1. V2O5 (P-1), +2% uniaxial strain along [100], other dimensions held: optB88-vdW calculated energy band gap 1.75 eV [experimental value: unstrained V2O5 (Pmmn): band gap 2.17 eV]
2. CoMoSi (No. 189): HLE17 calculated energy band gap 0.00 eV
3. BeKP (No. 187): HSE06 calculated energy band gap 1.91 eV
4. Hg$_6$S$_5$Se (No. 1): evGW0@PBEsol calculated energy band gap 2.12 eV
5. AuCu2SbS4 (I-42m): PBEsol calculated energy band gap 0.00 eV
6. Sr5MgO6 (C2/m), +2% biaxial strain in the (100) plane: RS-DDH calculated energy band gap 5.76 eV
7. Ba$_3$S$_4$Sr (No. 166), in the SrPb$_3$S$_4$ lattice: mTASK calculated energy band gap 3.69 eV
8. Bi$_2$S$_2$SnTe$_2$ (No. 160): sX-LDA (remark: doubtful: the gap is so narrow that the bands may be crossed or inverted) calculated energy band gap 0.12 eV
9. N$_4$WZn$_3$ (No. 121): HISS calculated energy band gap 4.00 eV [experimental value: N4WZn3 (Pmn21): band gap 4.0 eV (powder, diffuse reflectance)]
10. Al$_5$As$_4$Bi$_3$In$_2$ (No. 160), -0.8% uniaxial strain parallel to [1$\bar{1}$00]: HSE06 calculated energy band gap 0.00 eV
11. CrB-type ScSi (Cmcm): r2SCAN calculated energy band gap 0.00 eV [experimental value: band gap 0 eV (metallic, no gap)]
12. CdNi$_2$Zr (No. 123): PBEsol calculated energy band gap 0.00 eV
13. Mg$_2$STe$_3$Zn$_2$ (No. 25): HSEsol calculated energy band gap 1.93 eV
14. AtBiS (No. 11), +4.5% axial strain along [100] at fixed cross-section: PBE0 calculated energy band gap 2.64 eV
15. Al$_3$Rh$_4$W (No. 123): HSE06 calculated energy band gap 0.00 eV
16. PtS$_6$VZr (No. 156): PBEsol+DMFT calculated energy band gap 0.00 eV
17. GePbS$_6$Se$_2$Zr$_2$ (No. 8), +0.5% isotropic strain within the (100) plane: LDA calculated energy band gap 0.42 eV
18. GeSi$_3$ (No. 156): HSE06 calculated energy band gap 0.97 eV
19. CuS$_3$Si (No. 51): r2SCAN+SOC calculated energy band gap 0.00 eV
20. Si$_2$WZr (No. 44): HISS calculated energy band gap 0.00 eV
21. MgNbRh$_2$ (No. 123): optB86b-vdW calculated energy band gap 0.00 eV
22. Cd$_2$Cl$_3$I$_3$ (No. 5): HSE06 calculated energy band gap 3.42 eV
23. orthorhombic Ag2SO4 (Fddd): GW (G0W0 from r2SCAN) calculated energy band gap 3.13 eV [experimental value: band gap 3.86 eV (orthorhombic, powder, 300 K, UV-vis-NIR diffuse reflectance)]
24. Ba$_2$H$_2$Se (No. 139), -1% isotropic strain within the (100) plane: PBEsol calculated energy band gap 1.98 eV
25. beta-cristobalite silicon dioxide (No. 122): HSE06 calculated energy band gap 7.55 eV [experimental value: SiO2 (phase not stated): band gap 9.0 eV (indirect)]
26. K$_2$NbO$_6$Ta (No. 44), +2% (010) biaxial strain, out-of-plane dimension fixed: N12 calculated energy band gap 2.35 eV [experimental value: unstrained KTa0.5Nb0.5O3 (alloy): band gap 3.6 eV]
27. GaSiTa$_4$ (No. 97), in the Zr$_4$GaSi lattice: r2SCAN calculated energy band gap 0.00 eV
28. Ge$_2$O$_7$ScY (No. 5): DD-RSH-CAM calculated energy band gap 7.87 eV
29. RaSeSrTe (No. 160): HSE06 calculated energy band gap 2.58 eV
30. tetragonal germanium(IV) sulfide (No. 122): HSE06+D3(BJ) calculated energy band gap 3.61 eV [experimental value: GeS2 (amorphous): optical gap 3.07 eV (298 K, Tauc gap)]
31. AuPtTi (No. 107): WC calculated energy band gap 0.00 eV
32. Al$_3$Cd$_2$InO$_8$ (No. 166), in the Zn$_2$InAl$_3$O$_8$ lattice: evGW0@r2SCAN calculated energy band gap 4.59 eV